Crystal	Symmetry	Case	Method	Remark	Result	expt.
NaAg<sub>3</sub>HfO<sub>4</sub>	No. 215	-	MACE-MPA-0 (machine-learned potential)	-	volume 21 Å³/atom	-
ordered Hg<sub>0.25</sub>Zn<sub>0.75</sub>Se	No. 121	-	DFT (PBEsol)	-	bulk modulus 61 GPa	-
Mn<sub>2</sub>NiZn<sub>3</sub>	No. 123	-	vdW-DF-cx	-	calculated band gap 0.0 eV	-
ordered Bi<sub>2</sub>S<sub>1.5</sub>Te<sub>1.5</sub>	No. 8	+3% isotropic strain within the (0001) plane	r²SCAN+D3(BJ)	doubtful: two programs disagree under rev-vdW-DF2	electron effective mass 0.28 m_e	-
inverse Heusler Mn<sub>2</sub>CoGe	No. 216	+3.6% uniaxial deformation along [110]	DFT (PBEsol)	doubtful	volume 11 Å³/atom	-
Ag<sub>2</sub>ZnSiO<sub>4</sub>	No. 12	-	GAM	-	hole mass (harmonic mean over directions) 1.379 m_e	-
C<sub>7</sub>H<sub>11</sub>NO<sub>4</sub>	No. 4	at p = 2 GPa	r²SCAN+D3(BJ)	-	lowest optical phonon at the zone centre (negative if imaginary) 45.78 cm⁻¹	-
Ba2ScAuSe6	Fm-3m	-	MS-PBEl	-	density of states within about 0.2 eV of the Fermi level 0.623 states/eV per atom	-
Pb<sub>2</sub>FeTaO<sub>6</sub>	No. 123	-3.6% biaxial strain parallel to (110), zero out-of-plane strain	LDA+U	not the ground state	largest spin moment on one atom 4.183 μB	unstrained Pb2FeTaO6 (alloy, R3m): ordered moment = 3.08 μB (for Fe, 10 K, neutron powder diffraction)
Ga<sub>4</sub>Al<sub>3</sub>As<sub>7</sub>	No. 5	C2 ordering, 62% unlike pairs	GFN1-xTB (tight binding)	-	volume 23 Å³/atom	-
Ba<sub>2</sub>AgB<sub>2</sub>O<sub>6</sub>	No. 12	-	SevenNet-l3i5 (machine-learned potential)	without LO-TO splitting	highest zone-center phonon 1221 cm-1	-
CaLa<sub>2</sub>PbO<sub>6</sub>	No. 148	-	DFT (PBEsol)	-	electron effective mass 0.64 m_e	-
FePt6Ni	P4/mmm	-	DFT-LDA	-	density of states within about 0.2 eV of the Fermi level 1.178 states/eV per atom; largest spin moment on one atom 2.983 μB	-
ZnGeO<sub>3</sub>	No. 155	-	SevenNet-l3i5 (machine-learned potential)	-	elastic constant C44 58.64 GPa; Poisson's ratio (Hill average) 0.351; longitudinal speed of sound in a polycrystal 6.565 km/s; transverse speed of sound in a polycrystal 3.147 km/s; elastic Debye temperature 485.1 K	-
ordered Rb2Zn0.5Cd0.5Si0.5Sn0.5	#8	-	HSE06 hybrid DFT	-	density 3.541 g/cm³; mean distance to the nearest neighbour 3.127 Å; lattice constant a 8.349 Å; lattice constant b 11.27 Å; lattice constant c 6.641 Å; β of the conventional cell 90.82 °	-
Hf<sub>2</sub>CoAl<sub>4</sub>	No. 8	cell parameters taken from Ti<sub>2</sub>CoAl<sub>4</sub>	HSE06 hybrid DFT	-	density of states within about 0.2 eV of the Fermi level 0.452 states/eV per atom	-